DFT results

| crystal | space group | case | experiment | theory | remark | result |
|---|---|---|---|---|---|---|
| rock-salt vanadium(II) oxide | - | - | - | AM05 | not the ground state; doubtful | density of states within about 0.2 eV of the Fermi level 1.159 states/eV per atom; mean Fermi velocity 4.468 10⁵ m/s |
| TiCoAl2 | Fm-3m, #225 | - | - | PBE | - | density 4.790 g/cm³; mean distance to the nearest neighbour 2.625 Å; lattice constant a 6.063 Å; mean distance from the Ti site to its 8 nearest neighbours 2.625 Å |
| Al2SbAs | P-4m2, #115 | - | - | PBE | - | transverse speed of sound in a polycrystal 2.932 km/s; elastic Debye temperature 324.0 K |
| Cr3Co3Ir2 | P-6m2 | - | - | LDA | - | volume 11.2 Å³/atom |
| Tl2BiSbSe4 | C2/m | -1% biaxial strain in the (010) plane | - | PBEsol | - | longest distance from Se to its first shell of neighbours 3.177 Å; strain normal to the (010) plane 0.705 % |
| Ti4VCN4 | R3m, #160 | +1% uniaxial strain parallel to [0001] | - | GFN1-xTB (tight binding) | - | volume 8.8 Å³/atom |
| Ba2LaCu3O7 | Pmmm | -2% uniaxial strain along [001] | - | optB88-vdW | - | theoretical band gap 0.00 eV |
| Ga2NAs | R3m, #160 | - | - | PBE | - | density 5.454 g/cm³; mean distance to the nearest neighbour 2.116 Å; lattice constant a 3.631 Å; lattice constant c 18.27 Å; mean distance from the N site to its 4 nearest neighbours 2.114 Å |
| Sn3PbO4 | - | isolated sheet, uniaxial strain εyy = +0.8%, y in-plane and ⊥ shortest lattice vector | - | PBEsol | - | energy relative to the unstrained cell 0.518 meV/atom; uniaxial stress, positive in tension 0.571 N/m |
| SiGe | R-3m, #166 | biaxial ε∥ = +2%, (0001) plane | - | PBE+SOC | doubtful: the gap is so narrow that the bands may be crossed or inverted | theoretical smallest direct gap 0.044 eV |
| CsCl-type VMn | - | - | - | PBEsol | - | density of states within about 0.2 eV of the Fermi level 0.351 states/eV per atom; mean Fermi velocity 5.314 10⁵ m/s; shear modulus (Hill average) 127.9 GPa; Young's modulus (Hill average) 330.6 GPa; elastic constant C11 532.9 GPa; elastic constant C12 131.9 GPa |
| Ag2PbP2O7 | P-1 | -1% uniaxial strain along [100] | Ag2PbP2O7 (P-1): a = 5.502, b = 7.008, c = 10.018 Å (diffraction, on the paper's own axes) | PBEsol | - | lattice constant a 5.230 Å; lattice constant b 6.812 Å; lattice constant c 10.29 Å; density 6.054 g/cm³; mean distance to the nearest neighbour 1.729 Å; shortest distance from O to its first shell of neighbours 1.513 Å |
| SnGe2SiO8 | Imm2 | - | - | MACE-MPA-0 (machine-learned potential) | - | volume 10.0 Å³/atom |
| Fe2CoNiB4 | Pm, #6 | biaxial ε∥ = -0.5%, (100) plane | - | PBEsol | - | longest distance from Co to its first shell of neighbours 2.136 Å; strain normal to the (100) plane 0.439 % |
| TiNb3Al2C2 | P3m1, #156 | (0001)-plane biaxial strain: +2.4%, cell clamped out of plane | - | PBEsol | - | density of states within about 0.2 eV of the Fermi level 0.429 states/eV per atom; mean in-plane stress, positive in tension 8.994 GPa |
| cubic Ag2O | Pn-3m | +2.4% shear strain between [001] and [110] | unstrained Ag2O (Pn-3m): highest zone-centre phonon 540 cm⁻¹ (powder, 300 K, far-infrared absorption) | PBEsol | without LO-TO splitting | highest zone-center phonon frequency 566 cm-1 |